Calculated properties

DFT (LDA) predicts that NdLaO3 (11-20) (P3m1, no. 156) (3.8 Å thick) has an IP of 2.57 eV.

MACE-MPA-0 (machine-learned potential) gives Ni a volume of 10.9 A^3/atom. In the lab, Ni (Fm-3m) shows a volume of 10.94 Å³/atom (293 K, diffraction).

DFT-PBE gives ZrGeO4 (I4_1/a, no. 88) a calculated direct gap Eg,dir of 4.086 eV.

r2SCAN+D3(BJ) gives a sheet of ordered Si1.5Ge0.5CO2 (C2, no. 5) (thickness of 2 layers) a cleavage energy Ecl of 0.47 J/m².

r2SCAN+D3(BJ) gives a sheet of Sn3HfS8 (P-3m1, no. 164) (1-layer) an IP of 7.13 eV.

DFT-r2SCAN gives SrTe2O6 (Cmcm) an average electron effective mass of 1.16 m0.

MACE-MPA-0 (machine-learned potential) predicts that Pt3SiGe (Cmcm, no. 63) has a Hill shear modulus of 55.50 GPa, an E_VRH of 151.1 GPa, a maximum zone-centre phonon frequency ω_max of the modelled cell of 334.4 cm⁻¹, an E_mix (ref. Pt3Ge2 and Pt3Si2, both Cmcm) of -14.35 meV atom⁻¹, a Poisson's ratio from the Hill-averaged bulk and shear moduli of 0.362 and an aggregate compressional wave velocity VP of 4.229 km s⁻¹.

PET-OMat-S (machine-learned potential) gives Mn substituting for Mo (Mn_Mo) in TaMo2WN4 (P-6m2, no. 187) (1 out of 8) a ΔE_sub of 0.39 eV.

DFT-PBEsol gives Ga2NbScSb2 (Amm2, no. 38) an E_f of -0.37 eV atom⁻¹.

DFT-PBE predicts that PbCaB4C4 (I422, no. 97) has a volume of 11.7 A^3/atom.

PET-MAD-S 1.6 (machine-learned potential) gives TiLaSi2 (Pmn2_1, no. 31) a Hill shear modulus of 58.91 GPa and an E_VRH of 144.6 GPa.

DFT-PBEsol predicts that CoSi2 (I4/mmm, no. 139) ((001) biaxial strain, ε∥ = -0.8%) has a density of electronic states g(E) within roughly 0.4 eV on either side of the Fermi level of 0.344 states/eV per atom.

DFT-PBEsol predicts that Zr substituting for Hf in TiHfNbC3 (P3m1) (25% Zr) has a density of electronic states g(E) within roughly 0.4 eV on either side of the Fermi level of 0.267 states/eV per atom.

PBEsol+D3(BJ) gives a sheet of ordered GaTe0.75Se0.25 (remark: doubtful: it includes the strain energy of another functional's geometry) a ΔE_mix vs. isostructural 2D GaTe and 2D GaSe of 13.10 meV atom⁻¹.

DFT-PBEsol predicts that Pd substituting for Co (Pd_Co) in D019 Co3W (1 out of 18) has a lattice parameter a of 5.081 Å, a c lattice constant of 4.069 Å, a mean distance between the dopant and its 12 nearest neighbours of 2.564 Å and a relative change in volume per atom of 1.836 %.

DFT-PBEsol predicts that PbSnNb6 (Pm-3, no. 200) has a lattice parameter a of 5.279 Å.